## tetragonal WPt<sub>2</sub>Cu (P4/mmm)
PET-OMAD-S (machine-learned potential) results
shear modulus (Hill average): 101.8 GPa
Young's modulus (Hill average): 266.4 GPa
elastic constant C11: 386.7 GPa
elastic constant C12: 145.3 GPa
elastic constant C13: 183.5 GPa
elastic constant C33: 300.2 GPa

## monoclinic Mg<sub>3</sub>Cu<sub>6</sub>AlGa<sub>2</sub> (C2/m)
PET-OMAD-S (machine-learned potential) results
shear modulus (Hill average): 32.92 GPa
Young's modulus (Hill average): 88.14 GPa
highest zone-centre vibration of the computed cell: 332.2 cm⁻¹
energy of mixing from MgCu2Ga and MgCu2Al in the P4/mmm structure: 4.583 meV/atom
Poisson's ratio (Hill average): 0.339
longitudinal speed of sound in a polycrystal: 4.660 km/s

## cubic NaCdAs (F-43m)
PBEsol results
shear modulus (Hill average): 25.44 GPa
Young's modulus (Hill average): 64.14 GPa
elastic constant C11: 80.77 GPa
elastic constant C12: 26.57 GPa
elastic constant C44: 24.39 GPa
Poisson's ratio (Hill average): 0.261

## trigonal CsRb<sub>2</sub>Br<sub>3</sub> (P-3m1)
PET-MAD-S 1.6 (machine-learned potential) results
shear modulus (Hill average): 6.71 GPa
Young's modulus (Hill average): 16.93 GPa
elastic constant C11: 20.19 GPa
elastic constant C12: 5.68 GPa
elastic constant C13: 9.31 GPa
elastic constant C33: 17.35 GPa

## tetragonal Mg<sub>8</sub>In (I4/mmm)
PET-OMat-S (machine-learned potential) results
shear modulus (Hill average): 14.54 GPa
Young's modulus (Hill average): 38.36 GPa
elastic constant C11: 56.27 GPa
elastic constant C12: 23.11 GPa
elastic constant C13: 27.03 GPa
elastic constant C33: 51.37 GPa

## cubic Sr<sub>2</sub>Ge (Fm-3m)
PBEsol results
shear modulus (Hill average): 17.75 GPa
Young's modulus (Hill average): 44.48 GPa
elastic constant C11: 65.99 GPa
elastic constant C12: 12.00 GPa
elastic constant C44: 13.33 GPa

## trigonal CsAgSnCl<sub>6</sub> (P312)
PET-MAD-S 1.6 (machine-learned potential) results
shear modulus (Hill average): 4.45 GPa
Young's modulus (Hill average): 12.19 GPa
elastic constant C11: 24.17 GPa
elastic constant C12: 16.46 GPa
elastic constant C13: 10.56 GPa
elastic constant C33: 18.93 GPa

## cubic LiTaPtCd (F-43m)
PET-OMat-S (machine-learned potential) results
shear modulus (Hill average): 58.96 GPa
Young's modulus (Hill average): 156.0 GPa
elastic constant C11: 187.8 GPa
elastic constant C12: 126.4 GPa
elastic constant C44: 91.08 GPa
Poisson's ratio (Hill average): 0.323

## orthorhombic TaAlRu<sub>3</sub> (Cmcm)
PET-MAD-S 1.6 (machine-learned potential) results
shear modulus (Hill average): 123.8 GPa
Young's modulus (Hill average): 316.5 GPa
Poisson's ratio (Hill average): 0.278
longitudinal speed of sound in a polycrystal: 5.848 km/s
transverse speed of sound in a polycrystal: 3.242 km/s
elastic Debye temperature: 441.8 K

## Sn6SiO8 (F-43m)
MACE-MPA-0 (machine-learned potential) results
shear modulus (Hill average): 11.03 GPa
Young's modulus (Hill average): 28.86 GPa
elastic constant C11: 32.34 GPa
elastic constant C12: 21.58 GPa
elastic constant C44: 17.76 GPa
Poisson's ratio (Hill average): 0.309

## hexagonal BaPd<sub>2</sub>Al (P6<sub>3</sub>/mmc)
SevenNet-l3i5 (machine-learned potential) results
shear modulus (Hill average): 15.69 GPa
Young's modulus (Hill average): 43.16 GPa
elastic constant C11: 86.97 GPa
elastic constant C12: 45.04 GPa
elastic constant C13: 45.25 GPa
elastic constant C33: 76.22 GPa

## CaSnO3 (Cmcm)
PBEsol results
shear modulus (Hill average): 71.76 GPa
Young's modulus (Hill average): 184.1 GPa
Poisson's ratio (Hill average): 0.283
longitudinal speed of sound in a polycrystal: 6.484 km/s
transverse speed of sound in a polycrystal: 3.569 km/s
experimental value: CaSnO3 (Pnma): shear modulus = 88 GPa (powder, ultrasonic interferometry); CaSnO3 (orthorhombic, Pnma): longitudinal speed of sound = 6.97 km/s (polycrystal), transverse speed of sound = 4.02 km/s (polycrystal)

## monoclinic GaAl<sub>3</sub>PSb<sub>3</sub> (Pm)
PBEsol results
shear modulus (Hill average): 32.55 GPa
Young's modulus (Hill average): 82.54 GPa
Poisson's ratio (Hill average): 0.268
Vickers hardness (empirical estimate): 4.914 GPa
longitudinal speed of sound in a polycrystal: 4.913 km/s

## tetragonal Mg<sub>4</sub>Mn<sub>4</sub>Si<sub>3</sub>Ge (I4mm)
SevenNet-0 (machine-learned potential) results
remark: not the ground state
shear modulus (Hill average): 18.94 GPa
Young's modulus (Hill average): 52.36 GPa
highest zone-centre vibration of the computed cell: 334.9 cm⁻¹
energy of mixing from MgMnSi and MgMnGe in the P4/nmm structure: 0.438 meV/atom
Poisson's ratio (Hill average): 0.382
longitudinal speed of sound in a polycrystal: 4.838 km/s

## cubic TiHfNbIr (F-43m)
SevenNet-0 (machine-learned potential) results
shear modulus (Hill average): 9.59 GPa
Young's modulus (Hill average): 28.29 GPa
elastic constant C11: 204.3 GPa
elastic constant C12: 187.2 GPa
elastic constant C44: 10.36 GPa
Poisson's ratio (Hill average): 0.476

## tetragonal Ag<sub>2</sub>AlBSe<sub>4</sub> (I-4)
PBEsol results
shear modulus (Hill average): 17.81 GPa
Young's modulus (Hill average): 49.36 GPa
highest zone-centre vibration of the computed cell: 544.8 cm⁻¹
Poisson's ratio (Hill average): 0.386
longitudinal speed of sound in a polycrystal: 4.157 km/s
transverse speed of sound in a polycrystal: 1.792 km/s

## wurtzite GaN (P63mc)
PET-OMAD-S (machine-learned potential) results
shear modulus (Hill average): 102.5 GPa
Young's modulus (Hill average): 258.9 GPa
highest zone-centre vibration of the computed cell: 673.5 cm⁻¹
Poisson's ratio (Hill average): 0.263
longitudinal speed of sound in a polycrystal: 7.225 km/s
transverse speed of sound in a polycrystal: 4.096 km/s
experimental value: shear modulus = 121 GPa (wurtzite, single crystal, indentation), Young's modulus = 323 GPa (single crystal, 298 K), Poisson's ratio = 0.18 (single crystal, 298 K), longitudinal speed of sound = 8 km/s (wurtzite), transverse speed of sound = 4.44 km/s (from the single-crystal elastic constants)

## CdSiBr6 (R-3)
PET-MAD-S 1.6+D3(BJ) (machine-learned potential) results
shear modulus (Hill average): 15.90 GPa
Young's modulus (Hill average): 41.05 GPa
elastic constant C11: 51.47 GPa
elastic constant C12: 18.54 GPa
elastic constant C13: 22.05 GPa
elastic constant C33: 70.24 GPa

## monoclinic Hf<sub>6</sub>Al<sub>3</sub>CN<sub>2</sub> (C2/m)
PET-OMat-S (machine-learned potential) results
shear modulus (Hill average): 79.09 GPa
Young's modulus (Hill average): 199.2 GPa
highest zone-centre vibration of the computed cell: 623.1 cm⁻¹
energy of mixing from Hf2AlN and Hf2AlC in the R-3m structure: -15.96 meV/atom
Poisson's ratio (Hill average): 0.259
longitudinal speed of sound in a polycrystal: 4.878 km/s

## rhombohedral BAl<sub>4</sub>PSb<sub>4</sub> (R3m)
MACE-MPA-0 (machine-learned potential) results
shear modulus (Hill average): 26.05 GPa
Young's modulus (Hill average): 68.65 GPa
elastic constant C11: 98.27 GPa
elastic constant C12: 43.12 GPa
elastic constant C13: 42.05 GPa
elastic constant C33: 115.2 GPa

## In3GaSb4Se4 (Cm)
PET-OMAD-S+D3(BJ) (machine-learned potential) results
shear modulus (Hill average): 13.03 GPa
Young's modulus (Hill average): 33.43 GPa
highest zone-centre vibration of the computed cell: 237.1 cm⁻¹
energy of mixing from InSbSe and GaSbSe in the Pm structure: 5.874 meV/atom
Poisson's ratio (Hill average): 0.282

## tetragonal NiPdIn<sub>2</sub> (P4/mmm)
PET-OMAD-S (machine-learned potential) results
shear modulus (Hill average): 36.31 GPa
Young's modulus (Hill average): 99.60 GPa
highest zone-centre vibration of the computed cell: 207.1 cm⁻¹
energy of mixing from PdIn and NiIn in the Pm-3m structure: 24.57 meV/atom
Poisson's ratio (Hill average): 0.371
longitudinal speed of sound in a polycrystal: 4.184 km/s

## ScVB4 (P6/mmm)
PET-OMAD-S (machine-learned potential) results
shear modulus (Hill average): 215.8 GPa
Young's modulus (Hill average): 485.6 GPa
elastic constant C11: 559.1 GPa
elastic constant C12: 55.70 GPa
elastic constant C13: 94.07 GPa
elastic constant C33: 363.4 GPa

## CsScS2 (P63/mmc)
PBEsol results
shear modulus (Hill average): 30.76 GPa
Young's modulus (Hill average): 76.83 GPa
elastic constant C11: 88.03 GPa
elastic constant C12: 30.49 GPa
elastic constant C13: 28.42 GPa